Computed values

Compound; Symmetry; System; expt.; Method; Remark; Result
LaRh2Ge2; I4/mmm; at 8 GPa; -; DFT-LDA; -; volume 17 Å3/atom
Cu2Sc2S3Se; C2; -3% uniaxial strain along [100]; -; CHGNet 0.3.0 (machine-learned potential); doubtful: it relaxed to a cell whose proportions differ from the given one's by over 8%; volume 21 Å3/atom
WMo; Cmme; -; -; r²SCAN; -; maximum first-shell bond length around molybdenum 2.741 Å
Hf2PbSrO6; P4/mmm; -; -; PW91; doubtful; me* 0.83 mₑ
Zn2CdMg2O5; R3m; -; -; GGA-PBEsol; -; volume 13 Å3/atom
CoCl2; C2/m; -; -; rVV10; -; magnetic moment per atom 0.0 μ_B/atom
LiMgAuSn; F-43m; -; -; GGA-PBEsol; without LO-TO splitting; highest Γ-point phonon frequency 303 cm-1
B2AsSb; P3m1; -2.4% biaxial strain in the (0001) plane, other dimensions held; -; PW91; -; calculated band-gap energy 0.7 eV
ordered Ge2.5Si0.5N4; I-4; +1% isotropic strain within the (001) plane; -; GGA-PBEsol; doubtful; harmonic mean of the directional hole effective masses 1.432 mₑ
4H-SiC; P63mc; under 2 GPa pressure; SiC (R3m) at ambient pressure: volume 10.33 Å³/atom (diffraction); GFN1-xTB (tight binding); -; volume 11 Å3/atom
InAgI2; -; nanosheet, uniaxial Δa/a0 = +0.8%, with a the shortest lattice vector; -; HSE06@PBE; -; calculated smallest direct gap 2.889 eV
CuSnO2; P4mm; under 3 GPa pressure; -; DFT-LDA; -; volume 13 Å3/atom
MgLiF3; Pm-3m; -; -; GGA-PBEsol; -; "mass per unit volume 2.520 g/cm^3; average nearest-neighbor distance 2.098 Å; cell length a 3.874 Å; average distance from the Li site to its 12 nearest neighbors 2.740 Å"
SrSbSe3; R-3; -; -; PBE+D3(BJ); -; enthalpy of formation -0.8 eV per atom
Cs4MgAs2Cl12; R-3m; -; -; SevenNet-0 (machine-learned potential); -; elastic tensor component C44 2.02 GPa
Fe; Fm-3m; -; volume 11.58 Å³/atom (diffraction); revPBE; doubtful; volume 10 Å3/atom
ordered Cd0.2Mg0.8S; R3m; -; -; PET-OMAD-S (machine-learned potential); without LO-TO splitting; highest Γ-point phonon frequency 397 cm-1
Ag5Pb2O6; P-31m; -2.4% uniaxial strain along [0001]; -; vdW-DF-C09; -; "density of states within about 0.4 eV of the Fermi energy 0.123 states/eV per atom; elastic strain energy 3.257 meV/atom; longitudinal stress in uniaxial tension (+) or compression (−) -2.737 GPa"
AlGa2P3; P63mc; -; -; r²SCAN; -; harmonic mean of the directional hole effective masses 0.322 mₑ
V2NaO5; Pmmn; -; -; GGA-PBEsol; -; magnetic moment per atom 0.1 μ_B/atom
Ba2BeO3; Cmce; -; -; MACE-MPA-0 (machine-learned potential); -; lowest optical phonon frequency at Γ (imaginary shown as negative) 56.41 cm-1
HgSWO6; P-421m; -; -; GGA-PBE; -; calculated smallest direct gap 1.770 eV
TaTiSi4; P21/m; -1% isotropic strain within the (001) plane; -; DFT-LDA; -; "cell length a 6.922 Å; length of lattice vector b 3.521 Å; cell length c 7.071 Å; mass per unit volume 6.788 g/cm^3; average nearest-neighbor distance 2.478 Å; smallest first-neighbour distance of tantalum 2.592 Å"
LiGeNbO5; Pnma; -; a = 7.738, b = 6.706, c = 7.512 Å (diffraction, on the paper's own axes); GGA-PBE; -; "cell length a 7.860 Å; length of lattice vector b 6.770 Å; cell length c 7.606 Å; mass per unit volume 4.143 g/cm^3; average nearest-neighbor distance 1.811 Å; smallest first-neighbour distance of oxygen 1.760 Å"
ZrSi2O6; C222; -; -; GLLB-SC; -; calculated smallest direct gap 9.078 eV
InCu2GaO4; C2/m; -; -; MACE-MPA-0 (machine-learned potential); -; K0 126 GPa
PbCsCl2Br perovskite; P4/mmm; -3% [100] uniaxial strain; -; GGA-PBE; without LO-TO splitting; highest Γ-point phonon frequency 151 cm-1
CrCa2O4; I4/mmm; -; -; GGA-PBEsol; -; calculated band-gap energy 0.0 eV
Nb3Mn3YGe6; P6mm; +0.8% isotropic strain within the (0001) plane; -; GGA-PBEsol; -; volume 16 Å3/atom
YSc4Al2N7; I4mm; -; -; PET-MAD-S 1.6 (machine-learned potential); -; enthalpy of formation -1.8 eV per atom
zinc-blende ZnO; -; -; band gap 3.27 eV (zinc blende); B3LYP; -; calculated band-gap energy 2.4 eV
ZrSi5N8; I-4; +1.6% uniaxial strain along [100]; -; WC; -; calculated band-gap energy 2.8 eV